revPBE run on ordered Mg0.75Hg0.25 (space group P63/mmc) (remark: doubtful: it includes the strain energy of another functional's geometry) finished: formation energy = -0.21 eV per atom [expt.: Mg0.75Hg0.25 (phase not stated): formation enthalpy -0.219 eV/atom (298 K, Knudsen effusion mass spectrometry)]
MACE-MPA-0 (machine-learned potential) run on SnNbO3 (space group Pm-3m) finished: formation energy = -1.97 eV per atom
SCAN run on RuSi2 (space group Fm-3m) (remark: doubtful: it includes the strain energy of another functional's geometry) finished: formation energy = -0.24 eV per atom [expt.: RuSi2 (phase not stated): formation enthalpy -16 kcal/mol (298 K)]
GGA-PBE run on RuCoRh (space group I4mm) (remark: doubtful: it includes the strain energy of another functional's geometry) finished: formation energy = 0.13 eV per atom
PET-OMAD-S (machine-learned potential) run on ZrTi2VSi4 (space group Pmmm) finished: formation energy = -0.52 eV per atom
DFT-LDA run on Pd3Co2NiSi3 (space group Pm) (remark: doubtful: it includes the strain energy of another functional's geometry) finished: formation energy = -0.56 eV per atom
GGA-PBE run on In6AlP2As5 (space group Cm) finished: formation energy = -0.29 eV per atom
GGA-PBE run on TaHfMoC3 (space group P3m1) finished: formation energy = -0.54 eV per atom
revTPSS run on AlB2As2P (space group P3m1) (remark: doubtful: it includes the strain energy of another functional's geometry) finished: formation energy = 0.00 eV per atom
RPBE run on CdMgTe2 (space group R3m) (remark: doubtful: it includes the strain energy of another functional's geometry) finished: formation energy = -0.69 eV per atom
DFT-LDA run on KSc3VP4 (space group P-43m) finished: formation energy = -0.71 eV per atom
PBE+U run on Li2MnVF7 (space group Imma) finished: formation energy = -3.06 eV per atom
revPBE run on CrNbC2 (space group P4/mmm) finished: formation energy = -0.18 eV per atom
GGA-PBEsol run on Fe3MnPt3Ni (space group P2/m) finished: formation energy = -0.15 eV per atom
MACE-MPA-0 (machine-learned potential) run on ordered LiTa0.5Nb0.5O3 (space group R3) finished: formation energy = -2.76 eV per atom
PBE+D3(BJ) run on ReSTe (space group R3m) finished: formation energy = -0.10 eV per atom
r2SCAN+D3(BJ) run on ordered Ge0.5Si0.5BiCl (space group Pmm2) finished: formation energy = 0.03 eV per atom
DFT-LDA run on Sn5C3Ge2 (space group P3m1) (remark: doubtful: it includes the strain energy of another functional's geometry) finished: formation energy = 0.66 eV per atom
GGA-PBEsol run on ZrNbO4 (space group P21) (remark: doubtful: it includes the strain energy of another functional's geometry) finished: formation energy = -3.05 eV per atom
DFT-LDA run on ordered Zr0.5Hf0.5N (space group P4/mmm) finished: formation energy = -2.17 eV per atom
PET-OMat-S (machine-learned potential) run on Pt3NiAl4 (space group R3) finished: formation energy = -0.95 eV per atom
GGA-PBEsol run on BaCd4La (space group F-43m) finished: formation energy = -0.29 eV per atom
PBE+U run on Na2PtCrF7 (space group Cc) finished: formation energy = -2.46 eV per atom
MACE-MPA-0 (machine-learned potential) run on LuCo3B2 (space group P6/mmm) finished: formation energy = -0.53 eV per atom
LAK run on KAuZrS3 (space group Cmcm) (remark: doubtful: it includes the strain energy of another functional's geometry) finished: formation energy = -1.30 eV per atom
AM05 run on VWSi4 (space group C2/m) (remark: doubtful: it includes the strain energy of another functional's geometry) finished: formation energy = -0.55 eV per atom
GGA-PBEsol run on ordered RuGe0.125Si0.875 (space group Cm) finished: formation energy = -0.56 eV per atom
GGA-PBE run on In3AlSbAs3 (space group Pmm2) finished: formation energy = -0.24 eV per atom
PET-OMAD-S+D3(BJ) (machine-learned potential) run on ordered Sn0.5Si0.5S2 (space group P2/m) finished: formation energy = -0.65 eV per atom
r2SCAN meta-GGA run on CuBiTe2 (space group R3m) (remark: doubtful: it includes the strain energy of another functional's geometry) finished: formation energy = 0.01 eV per atom [expt.: CuBiTe2 (phase not stated): formation enthalpy -61.3 kJ/mol (298 K, EMF)]
revTPSS run on rock-salt YN (space group Fm-3m) (remark: doubtful: it includes the strain energy of another functional's geometry) finished: formation energy = -1.82 eV per atom [expt.: formation enthalpy -71.5 kcal/mol, or -1.55 eV/atom (fcc, 298 K)]
DFT-LDA run on TiCu (space group P-6m2) finished: formation energy = 0.09 eV per atom [expt.: TiCu (P4/nmm): formation enthalpy -22.25 kJ/mol (calorimetry)]